First-principles data

Calculations on CaMgGe (space group F-43m) with PBE yield a mh* (harmonic average over directions) of 1.052 mₑ.
With PBE, we obtain for alpha-BiFeO3 (+1% biaxial strain in the (0001) plane) a maximum local spin moment of 3.710 μB, a strain energy Es of 1.930 meV per atom and a ⟨σ∥⟩ (tension positive) of 2.667 GPa. Measurements on unstrained BiFeO3 (R3c) find an ordered moment of 3.75 μB (for Fe).
With PBE, we obtain for ZrTiS4 (space group P-4m2) a cell volume per atom of 19.8 Å³ per atom.
Calculations on Ge4SSe2Te (space group Pm) (+0.5% biaxial strain in the (001) plane) with rev-vdW-DF2 yield a strain energy Es of 0.260 meV per atom and a ⟨σ∥⟩ (tension positive) of 0.449 GPa.
Calculations on Zr3MoSe4Te4 (space group P3m1) (on the lattice of W3MoSe4Te4) with rev-vdW-DF2 yield a mean nearest-neighbor separation of 2.722 angstrom and an average of the 6 shortest interatomic distances from the Zr site of 2.781 angstrom.
Calculations on H3Cu2O3Cl (space group R-3m) (+1.6% biaxial strain in the (10-10) plane) with PBEsol yield a cell volume per atom of 10.5 Å³ per atom. When unstrained H3Cu2O3Cl (R-3m) is measured, the volume is 10.50 Å³/atom (diffraction).
Calculations on CdZnMn4O8 (space group F222) (+3% biaxial strain in the (001) plane) with LDA+U yield a net spin moment of 0.00 Bohr magnetons per atom.
With PET-OMat-S (machine-learned potential), we obtain for Nb2TiMoO8 (space group Pmmm) (remark: doubtful: it relaxed to a cell whose proportions differ from the given one's by over 8%; without LO-TO splitting) a highest-frequency Γ mode without LO–TO splitting of 633 1/cm.
Calculations on an atomically thin sheet of WReS3Se (+3% uniaxial strain in its plane, at right angles to a shortest lattice vector) with LDA yield a density of states within about 0.2 eV of the Fermi energy of 0.525 states/eV per atom.
With PBEsol, we obtain for an atomically thin sheet of SnGeSe2 (+2.4% biaxial strain in its plane) (remark: doubtful) an ionization energy of 5.01 eV.
With HSE06@PBE, we obtain for Ga2Al2Se3S (space group P3m1) a computed band gap Eg of 1.73 eV.
With Stillinger-Weber (force field), we obtain for Hg6SSe5 (space group P3m1) an elastic stiffness c44 of 17.68 GPa, a Poisson's ratio (Voigt–Reuss–Hill average) of 0.338, a vL (polycrystal) of 3.134 km/s, a transverse acoustic velocity vT in polycrystalline form of 1.549 km/s and a Debye temperature from elastic wave velocities of 171.3 K.
Calculations on Sn2SiC (space group Cm) with PBEsol (remark: doubtful: the k-mesh, or the interpolation on it, may be too coarse) yield a density of states within about 0.2 eV of the Fermi energy of 0.258 states/eV per atom.
With PET-MAD-S 1.6+D3(BJ) (machine-learned potential), we obtain for α-Ge3N4 a ΔHf of -0.24 eV/atom. When Ge3N4 (phase not stated) is measured, the formation enthalpy is -15.1 kcal/mol (298 K).
With PBEsol, we obtain for Mg2Zn3S4Se (space group R3m) (+4.5% biaxial strain in the (0001) plane) an effective mass of electrons of 0.17 mₑ.
Calculations on HfZrGe2O8 (space group P2) (+1% biaxial strain in the (100) plane) with PBE yield a strain energy Es of 1.496 meV per atom and a ⟨σ∥⟩ (tension positive) of 1.853 GPa.
Calculations on BiVO4 (space group P2/m) with MACE-MPA-0 (machine-learned potential) (remark: doubtful: it relaxed to a cell whose proportions differ from the given one's by over 8%) yield an incompressibility of 164 GPa. When BiVO4 (C2/c) is measured, the bulk modulus is 150 GPa.
Calculations on NiAs-type BiRh (space group P63/mmc) with PBE yield a cell volume per atom of 21.6 Å³ per atom. In experiments on it, the volume is 20.55 Å³/atom (diffraction).
With LDA, we obtain for W3VSe4Te4 (space group P3m1) a density of states within about 0.4 eV of the Fermi energy of 0.229 states/eV per atom, a near-EF spin polarization of -18.98 % and a maximum local spin moment of 0.702 μB.
Calculations on FeAl (space group Pm-3m) (+1% uniaxial strain along [001]) with MACE-MPA-0 (machine-learned potential) yield a softest optical mode frequency at q = 0 (negative if unstable) of 290.6 1/cm.
Calculations on Lu3InN4 (space group Cmmm) with PBEsol yield a cell volume per atom of 13.0 Å³ per atom.
Calculations on B2 CdAg with PBEsol yield an incompressibility of 98 GPa.
Calculations on AgGaOTe (space group R3m) (on the lattice of AgGaOSe) with SCAN (remark: doubtful) yield an average band velocity magnitude at EF of 6.942 10⁵ m/s.
With PBEsol, we obtain for Ge3Si (space group R3m) (-2.4% biaxial strain in the (11-20) plane) a strain energy Es of 14.26 meV per atom and a ⟨σ∥⟩ (tension positive) of -4.342 GPa.
Calculations on KSbS2 (space group C2/c) with r2SCAN yield an a of 8.861 angstrom, a unit-cell edge length b of 9.200 angstrom, a length of lattice vector c of 6.904 angstrom, a density ρ of 3.129 g/cc, a mean nearest-neighbor separation of 2.635 angstrom and a β (conventional cell) of 121.9 °. As measured, KSbS2 (C2/c) has a = 8.75, b = 8.98, c = 6.84 Å (on the paper's own axes) and a density of 3.19 g/cm³ (direct density measurement).
With TASK, we obtain for wurtzite GaN (space group P6_3mc) a computed minimum direct band gap of 2.871 eV. In experiments on it, the band gap is 3.4 eV (wurtzite, optical).
With TASK, we obtain for In3GaS4 (space group I422) (at 0.5 GPa) a computed minimum direct band gap of 0.798 eV.
With GW (G0W0@PBEsol), we obtain for Cd2ZnF6 (space group P-3m1) a computed minimum direct band gap of 6.147 eV.
With r2SCAN, we obtain for RuB2 (space group Pmmn) (+1% uniaxial strain along [001]) an a of 2.866 angstrom, a unit-cell edge length b of 4.631 angstrom, a length of lattice vector c of 4.077 angstrom, a density ρ of 7.530 g/cc, a mean nearest-neighbor separation of 1.932 angstrom and a minimum first-shell coordination distance d_min of Ru of 2.168 angstrom. In the lab, RuB2 (Pmmn) shows a = 2.865 Å (neutron powder diffraction, on the paper's own axes). In the lab, unstrained RuB2 (Pmmn) shows a density of 7.567 g/cm³ (X-ray).
With PBEsol, we obtain for RuFeS4 (space group P2/m) a minimum first-shell coordination distance d_min of Fe of 2.210 angstrom and a d_max from Fe to its first coordination shell of 2.245 angstrom.
With PBEsol, we obtain for Sc3AlN4 (space group R-3m) (-0.8% uniaxial strain along [0001]) a strain energy Es of 0.969 meV per atom and a uniaxial tensile stress (negative in compression) of -3.499 GPa.
Calculations on Nb3Co20C6 (space group Fm-3m) with PBE yield an a of 10.45 angstrom.